Computed values

AsCaSiZn2 (space group No. 107) | GGA-PBEsol | density of states within about 0.2 eV of the Fermi level 0.310 states/eV per atom | elastic constant C11 121.2 GPa | elastic constant C12 28.43 GPa | elastic constant C13 55.12 GPa | elastic constant C33 94.29 GPa | elastic constant C44 -0.22 GPa
Bi2O7Sr2 (space group No. 74), (010) plane strained biaxially by +0.5% | r2SCAN+D4 | energy relative to the unstrained cell 0.470 meV/atom | mean in-plane stress, positive in tension 0.994 GPa
AuTi3 (space group No. 123) | r²SCAN | volume 17.0 Å³/atom; vs experiment: AuTi3 (Pm-3m): volume 17.83 Å³/atom (diffraction)
A-type O3Y2 (space group No. 164), +1.5% [1-100] uniaxial strain | r²SCAN | energy relative to the unstrained cell 0.801 meV/atom | uniaxial stress, positive in tension 1.131 GPa
Ag2CaGa3 (space group No. 191) | r2SCAN+SOC | density of states within about 0.2 eV of the Fermi level 0.251 states/eV per atom
AlPt5Sn (space group No. 123) | GGA-PBEsol | bulk modulus 203 GPa
KTlPb2Br6 (space group R3) | PET-MAD-S 1.6 (machine-learned potential) | volume 38.5 Å³/atom
Cd2AsI (space group I-42d), at 3 GPa | CAM-B3LYP | lowest optical phonon at the zone centre (negative if imaginary) 28.44 cm⁻¹
VNi8 (space group I4/mmm) | MACE-MPA-0 (machine-learned potential) | formation energy -0.12 eV/atom
Ag3KSe4Zr (space group No. 215), -0.8% [110] uniaxial strain | HSE | density 4.612 g/cm³ | mean distance to the nearest neighbour 2.662 Å | shortest distance from Se to its first shell of neighbours 2.527 Å | longest distance from Se to its first shell of neighbours 3.125 Å | mean transverse strain 0.344 %
In2Ga3N5 (space group Imm2) | PET-MAD-S 1.6 (machine-learned potential) (remark: without LO-TO splitting) | highest zone-center phonon frequency 677 cm-1
F4La2Se2Sr (space group No. 139) | vdW-DF2 | calculated smallest direct gap 1.757 eV